Simulation summary

formula; symmetry; case; functional; remark; volume per atom [Å³ per atom]; experiment
monoclinic GeN8Sn5; #6; biaxial ε_∥ = +3%, (001) plane; MACE-MPA-0 (machine-learned potential); -; 17; -
orthorhombic AuNi5Zn6; #47; -0.5% uniaxial strain parallel to [100]; PBEsol; -; 12; -
orthorhombic MnS4V; #65; -; PBE; doubtful; 17; -
tetragonal O5SbTa; #107; -; PBEsol; -; 18; -
trigonal MoS3Se5W3; #156; -3% uniaxial strain parallel to [11-20]; PBE+D3(BJ); -; 18; -
HfZrTi2Se8; Pmm2; -; MACE-MPA-0 (machine-learned potential); -; 22; -
tetragonal O4TiZr; #119; -; PET-MAD-S 1.6 (machine-learned potential); -; 13; -
monoclinic AlAsGaSb; #8; -; PBE; -; 27; -
hexagonal Rb2Te; #194; -; r2SCAN+rVV10; -; 42; -
pyrochlore O7Pb2Ta2; #227; 6 GPa; AM05; -; 13; -
tetragonal AuHf2; #139; biaxial ε_∥ = -1.5%, (001) plane; PBEsol; -; 20; unstrained AuHf2 (I4/mmm): volume 20.19 Å³/atom (diffraction)
tetragonal AlCuSe4Si; #82; biaxial ε_∥ = +1.5%, (001) plane; PET-OMat-S (machine-learned potential); -; 24; -
α-O2Te; #92; -; PBEsol; -; 14; volume 14.66 Å³/atom (diffraction)
BiInSe2Te; R3m; -; PBE+D3(BJ); -; 29; -
hexagonal AlInP2; #187; -; PET-OMat-S (machine-learned potential); -; 23; -
monoclinic C3Hf2Zr; #11; -; PBE; -; 13; -
orthorhombic AlFe2O9Ru3; #65; -; PBEsol; "not the ground state; doubtful"; 11; -
WTeO3Se3; Cmm2; at 3 GPa; LDA; -; 23; -
cubic Mg2O4Si; #227; -; MACE-MPA-0 (machine-learned potential); -; 10; volume 9.36 Å³/atom (diffraction)
orthorhombic C2Ge2Si3Sn; #25; biaxial ε_∥ = +0.8%, (001) plane; MACE-MPA-0 (machine-learned potential); doubtful: it relaxed to a cell whose proportions differ from the given one's by over 8%; 17; -
tetragonal KLaNb2O6; #123; -; AM05; -; 13; -
orthorhombic BFeNi; #46; biaxial ε_∥ = +1.2%, (001) plane; PBE; -; 9; -
CuPt-ordered GaInSb2; -; biaxial ε_∥ = +1.2%, (0001) plane; PBE; -; 34; -
zinc-blende GeSi; -; -; rSCAN; -; 21; -
thortveitite-type Ge2In2O7; -; 3 GPa; r2SCAN; -; 13; Ge2In2O7 (C2/m) at ambient pressure: volume 12.54 Å³/atom (diffraction)
tetragonal Al3Co4Fe; #123; biaxial ε_∥ = +3%, (100) plane; MACE-MPA-0 (machine-learned potential); -; 12; -
monoclinic Al2AsP; #6; +1.6% uniaxial strain parallel to [010]; PET-OMat-S+D3(BJ) (machine-learned potential); -; 22; -
tetragonal Sc2SiZn; #123; 1.5 GPa; LDA; -; 17; -
orthorhombic Al8BaSr; #65; -; PBEsol; -; 22; -
defect chalcopyrite ZnGa2S4; I-4; -; PBEsol; -; 21; -
orthorhombic GeSeSnTe; #26; -; rev-vdW-DF2; -; 28; -
orthorhombic MoO9ReTe; #38; -; PBE; -; 16; -